Calculated properties

compound	symmetry	case	method	remark	result	experiment
rutile HfO2	-	(110)-oriented surface, 6.9 Å film	r²SCAN	-	electron affinity 3.25 eV	HfO2 (phase not stated): electron affinity = 2.5 eV
ordered GaSe0.5S0.5	P3m1	-	PET-OMAD-S+D3(BJ) (machine-learned potential)	-	volume 21.5 Å³ per atom	-
rutile O2Ti	-	(100)-oriented surface, 6.9 Å film	RPBE	-	ionization energy 7.65 eV	O2Ti (P42/mnm): ionisation energy = 8 eV ((110) face)
Ge2NiTi	Pmn21	(100)-oriented surface, 7.7 Å film	PBEsol	-	density of states within about 0.2 eV of the Fermi level 0.581 states/eV per atom	-
CaCuP	P63/mmc	magnesium-on-copper substitution, 1 in 8	LDA	doubtful	density of states within about 0.4 eV of the Fermi level 0.233 states/eV per atom	-
I2Mg	-	2D sheet	r²SCAN	-	lattice constant a 4.186 Å; height between the outermost atoms 3.331 Å	-
ordered W0.5Mo0.5Te2	Cm	-	BLYP	-	theoretical band gap 0.74 eV	-
ordered Al0.5In0.5N	P-4m2	-	PBEsol	-	volume 12.8 Å³ per atom	-